Calculated properties

YVAs2 [P4/mmm], +3% biaxial strain in the (001) plane by GGA-PBEsol => unit-cell parameter a 3.978 Å, c lattice constant 5.399 Å, mass density 5.629 g/cc, mean nearest-neighbour distance 2.700 Å, min. Y–1NN distance 2.700 Å, longest Y bond length in the first coordination shell 2.813 Å
YSc2In2N5 [Immm] by GGA-PBEsol => unit-cell parameter a 3.288 Å, unit cell dimension b 4.674 Å, c lattice constant 16.15 Å, mass density 6.403 g/cc, mean nearest-neighbour distance 2.276 Å, min. N–1NN distance 2.240 Å
SrCaTiO4 [I4mm], (001) in-plane biaxial strain of -2% by GGA-PBE => unit-cell parameter a 3.810 Å, c lattice constant 12.50 Å, mass density 4.385 g/cc, mean nearest-neighbour distance 2.075 Å, min. Sr–1NN distance 2.407 Å, longest Sr bond length in the first coordination shell 2.703 Å
CoAg [P-6m2] by GGA-PBE => unit-cell parameter a 2.709 Å, c lattice constant 4.593 Å, mass density 9.489 g/cc, mean nearest-neighbour distance 2.709 Å
MgGeTe3 [Pm], (001) in-plane biaxial strain of +2.4% by rev-vdW-DF2 => unit-cell parameter a 10.24 Å, unit cell dimension b 4.431 Å, c lattice constant 13.61 Å, mass density 5.161 g/cc, mean nearest-neighbour distance 2.829 Å, min. Te–1NN distance 2.786 Å
matlockite-type SrFCl, (001) in-plane biaxial strain of -2.4% by GGA-PBEsol => unit-cell parameter a 3.994 Å, c lattice constant 7.102 Å, mass density 4.166 g/cc, mean nearest-neighbour distance 2.652 Å, min. F–1NN distance 2.461 Å, longest F bond length in the first coordination shell 2.461 Å; vs lab value: unstrained SrFCl (P4/nmm): a = 4.126, c = 6.958 Å
ordered MoS1.5Te0.5 [P3m1], +1% [11-20] uniaxial strain by rVV10 => unit-cell parameter a 3.308 Å, c lattice constant 12.84 Å, mass density 5.638 g/cc, mean nearest-neighbour distance 2.495 Å, min. Mo–1NN distance 2.434 Å, longest Mo bond length in the first coordination shell 2.744 Å
BaAg2Pb [R-3m], -3% [0001] uniaxial strain by GGA-PBEsol => unit-cell parameter a 4.941 Å, c lattice constant 16.01 Å, mass density 8.247 g/cc, mean nearest-neighbour distance 3.007 Å, min. Ba–1NN distance 3.276 Å, longest Ba bond length in the first coordination shell 3.906 Å
ordered Ta0.5Nb0.5C [P-6m2], (0001) in-plane biaxial strain of -2.4% by DFT-LDA => unit-cell parameter a 2.936 Å, c lattice constant 5.744 Å, mass density 11.54 g/cc, mean nearest-neighbour distance 2.220 Å, min. Nb–1NN distance 2.226 Å, longest Nb bond length in the first coordination shell 2.226 Å
NaYMn6O8 [R3] by PBE+U => unit-cell parameter a 8.470 Å, c lattice constant 9.987 Å
NiCo3Si8 [R-3m], at 4 GPa by r2SCAN meta-GGA => unit-cell parameter a 3.735 Å, c lattice constant 36.72 Å, mass density 5.168 g/cc, mean nearest-neighbour distance 2.270 Å, avg. NN distance at the Ni site (8 neighbors) 2.310 Å
Cu2CdSnO4 [P-3m1], (0001) in-plane biaxial strain of +2.4% by GGA-PBEsol => unit-cell parameter a 3.493 Å, c lattice constant 11.29 Å, mass density 5.880 g/cc, mean nearest-neighbour distance 1.901 Å, min. Cu–1NN distance 1.751 Å, longest Cu bond length in the first coordination shell 1.839 Å
Fe2PdMn [P3m1], +1% biaxial strain in the (0001) plane by GGA-PBEsol (remark: not the ground state; doubtful) => unit-cell parameter a 2.586 Å, c lattice constant 8.089 Å, mass density 9.677 g/cc, mean nearest-neighbour distance 2.431 Å, min. Mn–1NN distance 2.342 Å, longest Mn bond length in the first coordination shell 2.624 Å
Ag5CuSn6 [P-3m1] by DFT-LDA => unit-cell parameter a 4.243 Å, c lattice constant 16.10 Å, mass density 8.697 g/cc, mean nearest-neighbour distance 2.712 Å, min. Sn–1NN distance 2.702 Å, longest Sn bond length in the first coordination shell 2.835 Å
Pb2ZrSnO6 [P4/mmm], at p = 4 GPa by r2SCAN meta-GGA => unit-cell parameter a 4.103 Å, c lattice constant 8.138 Å, mass density 8.729 g/cc, mean nearest-neighbour distance 2.200 Å, min. Pb–1NN distance 2.866 Å, longest Pb bond length in the first coordination shell 2.913 Å
WCrO4 [Cmmm] by PBE+U => unit-cell parameter a 6.481 Å, unit cell dimension b 6.604 Å, c lattice constant 3.161 Å